formula & symmetry & functional & remark & energy of formation [eV/atom] & measured \\
\hline
orthorhombic Ti₅Ta & Cmmm & optB88-vdW & doubtful: it includes the strain energy of another functional's geometry & 0.1 & - \\
monoclinic Cs₂Au₂Zn₂TeSe₃ & Cm & r2SCAN+D4 & - & -0.8 & - \\
Be2CdZnTe4 & I-4 & PET-OMAD-S (machine-learned potential) & - & -0.4 & - \\
TaNbW2C2 & P3m1 & DFT (PBEsol) & - & -0.4 & - \\
tetragonal ZnCd₃Zr₄Bi₄ & I4mm & DFT (r2SCAN) & - & -0.3 & - \\
cubic Nb₂CrCu & Fm3̄m & DFT (LDA) & - & 0.2 & - \\
orthorhombic C₃Si₂ & Imm2 & PET-OMAD-S (machine-learned potential) & - & 0.4 & - \\
trigonal NiCu₃Ga₂ & P3̄m1 & hybrid DFT (HSE06) & - & 0.1 & - \\
rhombohedral Ag₂Ga₂SSe₃ & R3m & rVV10 & - & -0.1 & - \\
Zn3GaAlS6 & R3m & r2SCAN+D3(BJ) & - & -1.0 & - \\
hexagonal Hf₄AsSnN₂ & P6̄m2 & DFT (PBEsol) & - & -1.3 & - \\
rhombohedral Ca₂AgZn₃ & R3̄m & DFT (r2SCAN) & - & -0.3 & - \\
tetragonal Pt₅Rh & P4/mmm & DFT (LDA) & doubtful: it includes the strain energy of another functional's geometry & 0.0 & - \\
tetragonal LaPtBN & P4/nmm & DFT (PBEsol) & - & -1.2 & - \\
hexagonal WPtCu & P6̄m2 & SCAN+rVV10 & - & -0.1 & - \\
orthorhombic Mg₄Al & Immm & DFT (PBEsol) & - & 0.0 & - \\
CsInS2 & I-4m2 & SG4 & - & -0.9 & - \\
tetragonal Ca₆MgCd₃Ga₂ & I4mm & SevenNet-0 (machine-learned potential) & - & -0.3 & - \\
hexagonal CaNiCu₄ & P6̄m2 & DFT (r2SCAN) & - & -0.1 & - \\
Ba2AuCu & Amm2 & hybrid DFT (HSE06) & doubtful: it includes the strain energy of another functional's geometry & -0.4 & - \\
In3Ga2Al2P7 & R3m & MS-PBEl & doubtful: it includes the strain energy of another functional's geometry & -0.4 & - \\
beta-strontium disilicide & I4₁/amd & OFR2 & - & -0.4 & formation enthalpy = -120.9 kJ/mol (298 K, Knudsen effusion mass spectrometry and weight loss) \\
Zn7Sn3 & C2/m & PET-OMat-S (machine-learned potential) & - & 0.1 & - \\
cubic SrPbAlNbO₆ & F4̄3m & DFT (r2SCAN) & - & -2.9 & - \\